Simulation summary

| Compound | Symmetry | Method | Remark | Result | expt. |
|---|---|---|---|---|---|
| HfTaAl2 | Cmmm, No. 65 | SCAN | - | V/N 17.2 Å^3/atom | - |
| HfSiC2 | P63mc | DFT (r2SCAN) | doubtful: two programs disagree under PBEsol | mean phonon thermal conductivity κph at a temperature of 300 K 40.29 W/m·K; lattice thermal conductivity perpendicular to the c axis at 300 K 46.45 W/m·K; phonon thermal conductivity along the c-axis at 300 K 27.98 W/m·K; directionally averaged lattice thermal conductivity at 300 K without isotope scattering 41.48 W/m·K | - |
| Ni3Pd | I4/mmm, No. 139 | hybrid DFT (HSE06) | - | V/N 12.4 Å^3/atom | - |
| RuAl (ruthenium aluminide) | P4_2/mmc, No. 131 | TPSS | - | V/N 14.1 Å^3/atom | RuAl (Pm-3m): volume 13.39 Å³/atom (diffraction) |